crystal; space group; system; functional; remark; result; experiment
tetragonal CuF₆MnNa; P4₂nm; -; PBE+U; -; largest atomic spin magnetic moment 3.890 μB; -
tetragonal Br₆Cs₂PbSn; I4/mmm; -; DFT-PBEsol; -; average volume per atom 39 Å³ per atom; -
La2FeAlO6; C2/m; -; DFT-PBEsol; -; "cell length a 9.411 Å; lattice constant b 5.423 Å; cell parameter along the c axis 5.485 Å; crystallographic density Dx 6.651 g/cm3; mean nearest-neighbour (NN) spacing 2.007 Å; lattice angle β of the conventional cell 125.5 °"; -
Gd2NClI2; P-4m2; -; DFT-PBEsol; -; largest atomic spin magnetic moment 6.806 μB; -
orthorhombic GeHfO₄; Pmmn; -; DFT-PBE; doubtful; calculated smallest valence-to-conduction band gap at the same k-point 1.766 eV; -
westerveldite (AsFe); -; -; DFT-PBE; -; largest atomic spin magnetic moment 1.148 μB; ordered moment 0.5 μB (orthorhombic MnP-type, powder, for Fe, 12 K, neutron diffraction)
α-I₃InO₉; -; -; SevenNet-0 (machine-learned potential); -; average volume per atom 17 Å³ per atom; volume 15.97 Å³/atom (293 K, diffraction)
trigonal Hf₃S₄Se₂; P3m1; -; vdW-DF-cx; -; calculated band gap 0.5 eV; -
orthorhombic C₂HfNb; Fmmm; -; DFT-PBE; -; ΔEf -0.8 eV atom⁻¹; -
orthorhombic ordered Ge₀.₈₇₅Sn₀.₁₂₅; Amm2; -; r²SCAN+D3(BJ); -; ΔEf 0.0 eV atom⁻¹; -
tetragonal Al₂GaNi₉; P4/mmm; -; DFT (LDA); -; average volume per atom 11 Å³ per atom; -
cubic Li₂PbSn; Fm-3m; +1.5% shear deformation between [110] and [001]; DFT-PBE; without LO-TO splitting; maximum zone-center phonon frequency (no LO-TO splitting) 264 cm-1; -
monoclinic ordered Hf₁.₅Ti₀.₅NbN₃; C2/m; under uniaxial strain of +3% in the [001] direction, other dimensions fixed; DFT-r2SCAN; -; calculated band gap 0.0 eV; -
rhombohedral Li₂NbOsSe₆; R3; -; DFT-PBE; -; average volume per atom 21 Å³ per atom; -
MoSn3S8; R-3m; -; DFT-HSE06; doubtful: a missing or small moment may come from starting with too little spin, or none; magnetization M 0.0 Bohr magnetons per atom; -
orthorhombic Al₄Co₂PtRu; Cmmm; (001) plane strained biaxially by -1.5%, remaining dimensions unchanged; revPBE; -; calculated band gap 0.0 eV; -
simple cubic Sb; -; -; r²SCAN+D3(BJ); -; average volume per atom 29 Å³ per atom; volume 31.55 Å³/atom (diffraction)
tetragonal Ca₂O₆SnZr; P4/mmm; -; WC; -; electron effective mass m* 0.32 m₀; -
VPtSSe3; P3m1; +3% shear strain between [1-100] and [0001]; PBE+D3(BJ); -; magnetization M 0.2 Bohr magnetons per atom; -
orthorhombic ordered PbHf₀.₅Ti₀.₅O₃; Pmm2; under uniaxial strain of +2% in the [010] direction, other dimensions fixed; SevenNet-l3i5 (machine-learned potential); -; "total energy per atom referenced to zero strain 3.967 meV/atom; uniaxial tensile stress (negative in compression) 4.432 GPa"; -
rhombohedral ClLi₄N; R-3m; -3% (0001) biaxial strain; GW (G0W0 from PBE); -; calculated band gap 2.9 eV; -
cubic LaTh; Pm-3m; same cell size and shape as ThDy; DFT-PBEsol; -; "electronic density of states near the Fermi level (within about 0.2 eV) 1.929 states/eV per atom; Fermi-surface average of vF 3.857 10⁵ m/s"; -
tetragonal B₄FeMnW₄; P4/m; -; DFT-PBE; -; calculated band gap 0.0 eV; -
cubic CaCdCo₄O₈; F-43m; -; DFT-PBE; -; "crystallographic density Dx 5.633 g/cm3; mean nearest-neighbour (NN) spacing 1.977 Å; cell length a 8.475 Å; average Ca-site bond length (4 nearest neighbors) 2.163 Å"; -
tetragonal OZn; P4₂/mmc; -; DFT-PBE; -; "crystallographic density Dx 5.413 g/cm3; mean nearest-neighbour (NN) spacing 2.034 Å; cell length a 3.035 Å; cell parameter along the c axis 5.420 Å; average Zn-site bond length (4 nearest neighbors) 2.034 Å"; OZn (zincite, P63mc): density 5.68 g/cm³ (specific gravity)
tetragonal ClNPt₂; P-4m2; -1.6% (001) biaxial strain; DFT-PBEsol; -; "cell length a 2.989 Å; cell parameter along the c axis 6.617 Å; crystallographic density Dx 12.35 g/cm3; mean nearest-neighbour (NN) spacing 2.119 Å; shortest bond length from N to its first coordination sphere 1.999 Å; longest N–neighbour distance in the first coordination sphere 1.999 Å"; -
Pt10GaAlP2; Pmmm; -; SevenNet-0 (machine-learned potential); without LO-TO splitting; maximum zone-center phonon frequency (no LO-TO splitting) 273 cm-1; -
trigonal C₂SiZr; P3m1; P3m1 ordering, 25% unlike pairs; MACE-MPA-0 (machine-learned potential); -; total energy with respect to the P63mc-ordered phase -148.3 meV/atom; -
orthorhombic GeO₆Si₂; C222; +0.8% [100] uniaxial strain; DFT-PBE; -; average volume per atom 15 Å³ per atom; -
monoclinic ordered MoS₀.₂₅Se₁.₇₅; Pm; +1.5% (001) biaxial strain; GFN1-xTB (tight binding); doubtful: it relaxed to a cell whose proportions differ from the given one's by over 8%; "hole effective mass (harmonic mean over directions) 1.234 m₀; total energy per atom referenced to zero strain 4.378 meV/atom; average in-plane normal stress (+ tensile, − compressive) 2.268 GPa"; -
trigonal LiSe₆Ti₃; P-3m1; +2.4% (0001) biaxial strain; PBE+D3(BJ); -; "cell length a 3.598 Å; cell parameter along the c axis 17.89 Å; crystallographic density Dx 5.169 g/cm3; mean nearest-neighbour (NN) spacing 2.574 Å; shortest bond length from Ti to its first coordination sphere 2.549 Å; longest Ti–neighbour distance in the first coordination sphere 2.609 Å"; -
orthorhombic B₄CoLu₂Ru₅; Cmmm; +2% (010) biaxial strain; DFT-PBE; -; electronic density of states near the Fermi level (within about 0.4 eV) 0.672 states/eV per atom; -